Calculated properties

VMoC (P3m1) was studied in SevenNet-l3i5 (machine-learned potential), where its second-order elastic constant C44 equals 72.74 GPa, its ν (Hill average) equals 0.341, its polycrystalline longitudinal elastic wave velocity vl equals 6.363 km/s, its shear sound speed (polycrystalline) equals 3.129 km/s and its Debye temperature derived from elastic moduli equals 458.1 K.

TaSiC2 (P3m1) was studied in PET-OMAD-S (machine-learned potential), where its second-order elastic constant C44 equals 55.14 GPa.

Within PET-OMAD-S (machine-learned potential), InGaBAs3 (P3m1) is found to have a second-order elastic constant C44 of 29.56 GPa, a ν (Hill average) of 0.298, an empirically predicted hardness HV of 4.920 GPa, a polycrystalline longitudinal elastic wave velocity vl of 4.553 km/s, a shear sound speed (polycrystalline) of 2.440 km/s and a Debye temperature derived from elastic moduli of 292.9 K.

Ni6GaSi2 (P-62m) was studied in PET-OMat-S (machine-learned potential), where its second-order elastic constant C44 equals 91.85 GPa, its ν (Hill average) equals 0.323, its polycrystalline longitudinal elastic wave velocity vl equals 6.059 km/s, its shear sound speed (polycrystalline) equals 3.099 km/s and its Debye temperature derived from elastic moduli equals 460.6 K.

Within r2SCAN+D4, bcc potassium metal is found to have a second-order elastic constant C44 of 2.70 GPa and a ν (Hill average) of 0.328. In experiments on it, the C44 is 1.9 GPa and the Poisson's ratio is 0.35 (bcc, 298 K, annealed).

Within MACE-MPA-0 (machine-learned potential), InGaAl2S6 (P-3m1) is found to have a second-order elastic constant C44 of 39.38 GPa, a ν (Hill average) of 0.338, a polycrystalline longitudinal elastic wave velocity vl of 6.045 km/s, a shear sound speed (polycrystalline) of 2.994 km/s and a Debye temperature derived from elastic moduli of 367.8 K.

Within r2SCAN+D3(BJ), wurtzite indium(III) antimonide (P63mc) is found to have a second-order elastic constant C44 of 18.08 GPa, a ν (Hill average) of 0.288, an empirically predicted hardness HV of 3.405 GPa, a polycrystalline longitudinal elastic wave velocity vl of 3.654 km/s, a shear sound speed (polycrystalline) of 1.995 km/s and a Debye temperature derived from elastic moduli of 203.2 K. Experimentally, InSb (F-43m) has a Poisson's ratio of 0.298 (isotropic average of measured elastic constants), a longitudinal speed of sound of 3.8 km/s, a transverse speed of sound of 1.91 km/s (293 K) and a Debye temperature of 203 K. Experimentally, InSb (sphalerite, F-43m) has a Vickers hardness of 220 kgf/mm² (square pyramid, H50).

Within PET-MAD-S 1.6 (machine-learned potential), CsGeBrI2 (P4/mmm) is found to have a second-order elastic constant C44 of 9.93 GPa, a ν (Hill average) of 0.260, a polycrystalline longitudinal elastic wave velocity vl of 2.824 km/s, a shear sound speed (polycrystalline) of 1.609 km/s and a Debye temperature derived from elastic moduli of 156.8 K.

AlGa3P3N (R3m) was studied in PET-OMAD-S (machine-learned potential), where its second-order elastic constant C44 equals 49.20 GPa, its ν (Hill average) equals 0.263, its empirically predicted hardness HV equals 8.206 GPa, its polycrystalline longitudinal elastic wave velocity vl equals 6.450 km/s, its shear sound speed (polycrystalline) equals 3.660 km/s and its Debye temperature derived from elastic moduli equals 466.1 K.

Co2VSi6 (P-3m1) was studied in PET-OMat-S (machine-learned potential), where its second-order elastic constant C44 equals 102.1 GPa.

Within PBE+rVV10L, In2PAs (P-4m2) (remark: doubtful) is found to have a second-order elastic constant C44 of 32.77 GPa, a ν (Hill average) of 0.315, an empirically predicted hardness HV of 3.566 GPa, a polycrystalline longitudinal elastic wave velocity vl of 4.163 km/s, a shear sound speed (polycrystalline) of 2.163 km/s and a Debye temperature derived from elastic moduli of 238.5 K.

rhodium metal (Rh) was studied in DFT (LDA), where its second-order elastic constant C44 equals 227.7 GPa, its ν (Hill average) equals 0.259, its polycrystalline longitudinal elastic wave velocity vl equals 6.652 km/s, its shear sound speed (polycrystalline) equals 3.792 km/s and its Debye temperature derived from elastic moduli equals 529.9 K. As measured, it has a C44 of 184 GPa (fcc, 300 K), a Poisson's ratio of 0.27, a longitudinal speed of sound of 6190 m/s, a transverse speed of sound of 3470 m/s and a Debye temperature of 480 K (fcc).

Within MACE-MPA-0 (machine-learned potential), HfZrVN3 (I4mm) is found to have a second-order elastic constant C44 of 88.50 GPa, a ν (Hill average) of 0.306, a polycrystalline longitudinal elastic wave velocity vl of 6.651 km/s, a shear sound speed (polycrystalline) of 3.516 km/s and a Debye temperature derived from elastic moduli of 523.8 K.

Ti4Ni3P8 (P-4m2) was studied in PET-OMat-S (machine-learned potential), where its second-order elastic constant C44 equals 85.80 GPa.

Within MACE-MPA-0 (machine-learned potential), Sc3YAlN5 (R3m) is found to have a second-order elastic constant C44 of 130.4 GPa, a ν (Hill average) of 0.221, a polycrystalline longitudinal elastic wave velocity vl of 8.918 km/s, a shear sound speed (polycrystalline) of 5.339 km/s and a Debye temperature derived from elastic moduli of 778.3 K.

Within PET-OMAD-S+D3(BJ) (machine-learned potential), InGaSeTe (R3m) is found to have a second-order elastic constant C44 of 16.23 GPa.

AlInGa2O6 (R3) was studied in SevenNet-l3i5 (machine-learned potential), where its second-order elastic constant C44 equals 74.95 GPa, its ν (Hill average) equals 0.304, its polycrystalline longitudinal elastic wave velocity vl equals 7.067 km/s, its shear sound speed (polycrystalline) equals 3.753 km/s and its Debye temperature derived from elastic moduli equals 572.0 K.

HgZn5S6 (P3m1) was studied in MACE-MPA-0+D3(BJ) (machine-learned potential), where its second-order elastic constant C44 equals 21.03 GPa.

Within DFT-PBE, Hg2SSe (P3m1) (remark: doubtful) is found to have a second-order elastic constant C44 of 11.96 GPa, a ν (Hill average) of 0.362, a polycrystalline longitudinal elastic wave velocity vl of 2.947 km/s, a shear sound speed (polycrystalline) of 1.368 km/s and a Debye temperature derived from elastic moduli of 149.5 K.

Within PET-OMAD-S (machine-learned potential), In4AlSb2As3 (R3m) is found to have a second-order elastic constant C44 of 20.29 GPa, a ν (Hill average) of 0.297, an empirically predicted hardness HV of 3.512 GPa, a polycrystalline longitudinal elastic wave velocity vl of 3.880 km/s, a shear sound speed (polycrystalline) of 2.084 km/s and a Debye temperature derived from elastic moduli of 224.0 K.

Within PET-OMat-S+D3(BJ) (machine-learned potential), Cd4TeSe2S (P-42m) is found to have a second-order elastic constant C44 of 19.69 GPa, a ν (Hill average) of 0.375, a polycrystalline longitudinal elastic wave velocity vl of 3.475 km/s, a shear sound speed (polycrystalline) of 1.554 km/s and a Debye temperature derived from elastic moduli of 169.5 K.

Within DFT (LDA), zirconium monogermanide (ZrGe) (Fm-3m) is found to have a second-order elastic constant C44 of 25.68 GPa, a ν (Hill average) of 0.314, a polycrystalline longitudinal elastic wave velocity vl of 5.308 km/s, a shear sound speed (polycrystalline) of 2.762 km/s and a Debye temperature derived from elastic moduli of 343.2 K.

fluorite-type copper dialuminide was studied in DFT-PBE, where its second-order elastic constant C44 equals 61.79 GPa, its isotropically averaged Drude plasma energy equals 7.993 eV, its ρ0λ averaged over transport directions equals 9.318 10⁻¹⁶ Ω m², its ν (Hill average) equals 0.264, its polycrystalline longitudinal elastic wave velocity vl equals 6.474 km/s and its shear sound speed (polycrystalline) equals 3.666 km/s. Experimentally, CuAl2 (I4/mcm) has a Poisson's ratio of 0.34.

Within DFT-r2SCAN, GaAlNP (P3m1) is found to have a second-order elastic constant C44 of 55.35 GPa.